Task: estimate the r²SCANh result for CaV3O8 (P21/m) (remark: the magnetic order is undecided).
Answer: largest atomic moment 0.42 μB, magnetisation 0.08 T and lead of parallel spins over the best other order 0.0 meV per magnetic atom

Task: estimate the r²SCAN result for inverse Heusler Fe2CoGa.
Answer: largest atomic moment 2.79 μB, magnetisation 1.60 T, size of the spin polarisation at Fermi level 51 % and lead of parallel spins over the best other order 103 meV per magnetic atom
In the lab, Fe2CoGa (L2_1, Fm-3m) shows a saturation moment per atom of 1.27 μB.

Task: estimate the r²SCAN+rVV10 result for Na3Fe5O9 (C2/c).
Answer: largest atomic moment 3.81 μB, magnetisation 0.00 T and lead of parallel spins over the best other order -374 meV per magnetic atom

Q: What does revTPSS give for MnFeB (Fmmm)?
A: The largest atomic moment is 1.86 μB, the magnetisation is 1.32 T, the size of the spin polarisation at Fermi level is 22 % and the lead of parallel spins over the best other order is 11 meV per magnetic atom.

Q: What does r²SCAN+U+rVV10 give for potassium nonachlorodimolybdate(III) (P63/m)?
A: The largest atomic moment is 2.04 μB, the magnetisation is 0.00 T and the lead of parallel spins over the best other order is -61 meV per magnetic atom.

Q: What does r²SCAN give for Mg3Al4Ir(HPO4)4(PO4)4·8H2O (P1) (remark: the magnetic order is undecided)?
A: The largest atomic moment is 0.57 μB, the magnetisation is 0.02 T and the lead of parallel spins over the best other order is 0.0 meV per magnetic atom.

Task: estimate the r²SCAN result for double perovskite La2NiPtO6.
Answer: largest atomic moment 1.58 μB, magnetisation 0.00 T and lead of parallel spins over the best other order -6 meV per magnetic atom

Task: estimate the r²SCAN+U result for betaII-lithium iron orthosilicate.
Answer: largest atomic moment 3.34 μB, magnetisation 0.00 T and lead of parallel spins over the best other order -4 meV per magnetic atom

Task: estimate the r²SCAN result for Fe5Sn (P-3m1).
Answer: largest atomic moment 2.87 μB, magnetisation 1.93 T, size of the spin polarisation at Fermi level 36 % and lead of parallel spins over the best other order 70 meV per magnetic atom

Task: estimate the r²SCAN+rVV10 result for cubic europium(II) titanate.
Answer: largest atomic moment 6.67 μB, magnetisation 0.00 T, size of the spin polarisation at Fermi level 0.00 % and lead of parallel spins over the best other order -4 meV per magnetic atom
When EuTiO3 (I4/mcm) is measured, the saturation moment per atom is 1.386 μB (powder, in a saturating field, 1.3 K, saturation magnetisation above 1.4 T).

Task: estimate the r²SCAN result for CaCr4C4 (I4/m).
Answer: largest atomic moment 0.73 μB, magnetisation 0.36 T, size of the spin polarisation at Fermi level 13 % and lead of parallel spins over the best other order 8 meV per magnetic atom

Q: What does r²SCAN give for Li18PtTa17O36 (P3m1)?
A: The largest atomic moment is 0.07 μB.

Task: estimate the r²SCAN result for CrIr5 (C2/m).
Answer: largest atomic moment 2.47 μB, magnetisation 0.00 T, size of the spin polarisation at Fermi level 0.00 % and lead of parallel spins over the best other order -49 meV per magnetic atom

Q: What does r²SCANh give for CaV4O9 (P4/n)?
A: The largest atomic moment is 0.69 μB, the magnetisation is 0.00 T and the lead of parallel spins over the best other order is -6 meV per magnetic atom.

Task: estimate the r²SCAN result for NdCo2Ga3 (Cmcm) (remark: 4f moments left out).
Answer: largest atomic moment 1.42 μB, magnetisation 0.00 T, size of the spin polarisation at Fermi level 0.00 % and lead of parallel spins over the best other order -27 meV per magnetic atom

Q: What does r²SCAN give for Mo3Cr13 (Amm2)?
A: The largest atomic moment is 2.48 μB, the magnetisation is 0.01 T, the size of the spin polarisation at Fermi level is 2 % and the lead of parallel spins over the best other order is -247 meV per magnetic atom.

Q: What does r²SCANh give for VBe16Sn7Ge8As32 (P-4) (remark: the magnetic order is undecided)?
A: The largest atomic moment is 1.28 μB and the magnetisation is 0.01 T.

Task: estimate the r²SCAN result for Fe3Ni3P2 (C2).
Answer: largest atomic moment 2.77 μB, magnetisation 0.00 T, size of the spin polarisation at Fermi level 0.00 % and lead of parallel spins over the best other order -9 meV per magnetic atom

Q: What does r²SCAN+D4 give for Pr3P2 (C2/m) (remark: 4f moments left out; the magnetic order is undecided)?
A: The largest atomic moment is 0.07 μB, the magnetisation is 0.04 T and the size of the spin polarisation at Fermi level is 12 %.

Q: What does r²SCAN+U+rVV10 give for InCr(BO3)2 (R-3) (remark: the magnetic order is undecided)?
A: The largest atomic moment is 2.46 μB, the magnetisation is 0.37 T and the lead of parallel spins over the best other order is 0.0 meV per magnetic atom.

Task: estimate the r²SCAN result for RuIr3O8 (Immm).
Answer: largest atomic moment 0.49 μB, magnetisation 0.05 T, size of the spin polarisation at Fermi level 9 % and lead of parallel spins over the best other order 9 meV per magnetic atom

Q: What does r²SCAN+U give for YVO3 (Pnma)?
A: The largest atomic moment is 1.47 μB, the magnetisation is 0.00 T and the lead of parallel spins over the best other order is -26.7 meV per magnetic atom.
In the lab, YVO3 (Pnma) shows an ordered moment of 1.72 μB (low-temperature perovskite phase (below 75 K), single crystal, for V, neutron diffraction magnetic refinement).

Q: What does r²SCAN give for TaNiAl (Amm2) (remark: the magnetic order is undecided)?
A: The largest atomic moment is 0.43 μB, the magnetisation is 0.00 T, the size of the spin polarisation at Fermi level is 0.00 % and the lead of parallel spins over the best other order is 0.0 meV per magnetic atom.

Q: What does r²SCAN give for Cs3(O2)2 (Fdd2) (remark: the magnetic order is undecided)?
A: The largest atomic moment is 0.18 μB, the magnetisation is 0.07 T, the size of the spin polarisation at Fermi level is 100 % and the lead of parallel spins over the best other order is 0.0 meV per magnetic atom.

Q: What does r²SCAN+rVV10 give for AgPd2F5 (C2/m)?
A: The largest atomic moment is 1.36 μB, the magnetisation is 0.00 T and the lead of parallel spins over the best other order is -3 meV per magnetic atom.

Q: What does r²SCAN give for Ba6Pd (Pnma) (remark: the magnetic order is undecided)?
A: The largest atomic moment is 0.03 μB, the magnetisation is 0.02 T and the size of the spin polarisation at Fermi level is 1 %.

Task: estimate the r²SCAN+rVV10 result for CrTeSe (P3m1).
Answer: largest atomic moment 2.75 μB, magnetisation 0.41 T, size of the spin polarisation at Fermi level 37 % and lead of parallel spins over the best other order 11 meV per magnetic atom

Task: estimate the r²SCAN result for PbOs2O6 (P-31m).
Answer: largest atomic moment 1.14 μB, magnetisation 0.00 T and lead of parallel spins over the best other order -279 meV per magnetic atom

Q: What does r²SCAN give for SrEuMnO4 (I4mm) (remark: the magnetic order is undecided)?
A: The largest atomic moment is 6.36 μB, the magnetisation is 0.40 T, the size of the spin polarisation at Fermi level is 88 % and the lead of parallel spins over the best other order is -10 meV per magnetic atom.

Task: estimate the r²SCAN result for Ti6AuGa (Pm-3) (remark: the magnetic order is undecided).
Answer: largest atomic moment 0.36 μB, magnetisation 0.00 T, size of the spin polarisation at Fermi level 0.00 % and lead of parallel spins over the best other order -2 meV per magnetic atom

Task: estimate the r²SCAN result for BaMn2Ge2 (I4/mmm).
Answer: largest atomic moment 3.92 μB, magnetisation 0.00 T, size of the spin polarisation at Fermi level 0.00 % and lead of parallel spins over the best other order -92 meV per magnetic atom
Experiment gives it an ordered moment of 3.6 μB (for Mn, 2 K, neutron diffraction).

Task: estimate the r²SCAN+U result for trinickel bis(arsenate) (Cmce) (remark: the magnetic order is undecided).
Answer: largest atomic moment 1.71 μB, magnetisation 0.17 T and lead of parallel spins over the best other order -4 meV per magnetic atom